tetragonal Ba2VSi2O7Br [P4bm, No. 100] / HSE / computed smallest direct band-gap energy Eg,dir: 3.56 eV / crystallographic density Dx: 4.73 g/cc
monoclinic rubidium germyl (RbGeH3) [P21/m, No. 11] / HSE / computed smallest direct band-gap energy Eg,dir: 3.30 eV
paratellurite (tellurium(IV) oxide) / r²SCAN / computed smallest direct band-gap energy Eg,dir: 3.50 eV [expt.: smallest direct gap = 3.79 eV (alpha-TeO2 (paratellurite), powder, diffuse reflectance spectroscopy)]
orthorhombic disodium metasilicate (Na2SiO3) [Cmc21, No. 36] / HSE / computed smallest direct band-gap energy Eg,dir: 6.09 eV
rhombohedral NeBe3AlF9 [R32, No. 155] / HSE / computed smallest direct band-gap energy Eg,dir: 10.43 eV
NaNb3O8 [C2/c] / GGA-PBEsol / computed smallest direct band-gap energy Eg,dir: 2.99 eV
monoclinic ordered BeBr0.5Cl1.5 [P21, No. 4] / HSE / computed smallest direct band-gap energy Eg,dir: 7.28 eV / crystallographic density Dx: 2.10 g/cc / energy above the lowest-energy combination of other phases: 13 meV per atom
Pb2LuSbO6 [R3] / HSE / computed smallest direct band-gap energy Eg,dir: 4.10 eV
rhombohedral LiLuZnWO6 [R3, No. 146] / HSE / computed smallest direct band-gap energy Eg,dir: 4.75 eV / crystallographic density Dx: 7.62 g/cc
Mn4NBr5 [I-4] / r2SCAN+U+rVV10 / computed smallest direct band-gap energy Eg,dir: 2.28 eV
monoclinic RbAuS3 [C2/m, No. 12] / HSE / computed smallest direct band-gap energy Eg,dir: 2.40 eV
Tl2AuGaSe4 [I4/mcm] / HSE / computed smallest direct band-gap energy Eg,dir: 0.96 eV
tetragonal silver(I) hydrosulfide (AgSH) [P41, No. 76] / HSE / computed smallest direct band-gap energy Eg,dir: 3.18 eV
flinkite (Mn3(AsO4)(OH)4) / r2SCAN+U / computed smallest direct band-gap energy Eg,dir: 1.64 eV
orthorhombic Tl3FeF5 [Cmcm, No. 63] / r2SCAN+U / computed smallest direct band-gap energy Eg,dir: 1.82 eV
trigonal KNaCdTe2 [P3m1, No. 156] / HSE / computed smallest direct band-gap energy Eg,dir: 1.41 eV
monoclinic Cu2PtCl6 [C2/m, No. 12] / HSE / computed smallest direct band-gap energy Eg,dir: 1.37 eV
Cs2HfI6 [Fm-3m] / HSE / computed smallest direct band-gap energy Eg,dir: 3.20 eV / crystallographic density Dx: 4.72 g/cc / energy above the lowest-energy combination of other phases: -77 meV per atom
rhombohedral Li3AsSe3 [R3m, No. 160] / HSEsol / computed smallest direct band-gap energy Eg,dir: 2.72 eV / crystallographic density Dx: 3.75 g/cc / energy above the lowest-energy combination of other phases: 43 meV per atom
RbAu2Br6Cl [P-1] / HSE / computed smallest direct band-gap energy Eg,dir: 1.71 eV
orthorhombic Sr2RuTcO6 [Cmcm, No. 63] / r²SCAN / computed smallest direct band-gap energy Eg,dir: 0.38 eV
monoclinic Hf3Te2S2Cl4 [P2, No. 3] / HSEsol / computed smallest direct band-gap energy Eg,dir: 0.73 eV / crystallographic density Dx: 5.29 g/cc / energy above the lowest-energy combination of other phases: 37 meV per atom
CdMoO3(SO4) [P21] / r²SCAN / computed smallest direct band-gap energy Eg,dir: 3.81 eV
tetragonal silicon(IV) sulfide / HSE / computed smallest direct band-gap energy Eg,dir: 4.33 eV
Cs2PdCl4 [Cmce] / r2SCAN+rVV10 / computed smallest direct band-gap energy Eg,dir: 1.23 eV
orthorhombic Lu2BeZrO6 [Cmc21, No. 36] / HSE / computed smallest direct band-gap energy Eg,dir: 5.75 eV / crystallographic density Dx: 8.01 g/cc / energy above the lowest-energy combination of other phases: 53 meV per atom
Hf2SiS6 [P-31m] / HSE / computed smallest direct band-gap energy Eg,dir: 1.65 eV
orthorhombic copper monobromide (CuBr) [Cmme, No. 67] / HSE06+D3 / computed smallest direct band-gap energy Eg,dir: 3.56 eV / crystallographic density Dx: 4.97 g/cc / energy above the lowest-energy combination of other phases: 113 meV per atom [expt.: CuBr (F-43m): density = 5.05 g/cm³; CuBr (γ, cubic, F-43m): band gap = 3.08 eV (direct, at low temperature)]
trigonal Zr3Te4Cl4 [P3m1, No. 156] / HSE / computed smallest direct band-gap energy Eg,dir: 1.01 eV
tetragonal ZnBe2S3 [P-4m2, No. 115] / HSE / computed smallest direct band-gap energy Eg,dir: 3.79 eV / crystallographic density Dx: 3.09 g/cc
trigonal Rb3P2Br9 [P-3m1, No. 164] / HSE / computed smallest direct band-gap energy Eg,dir: 2.04 eV
monoclinic CaMn2O4 [P21/m, No. 11] / r2SCAN+U+rVV10 / computed smallest direct band-gap energy Eg,dir: 2.09 eV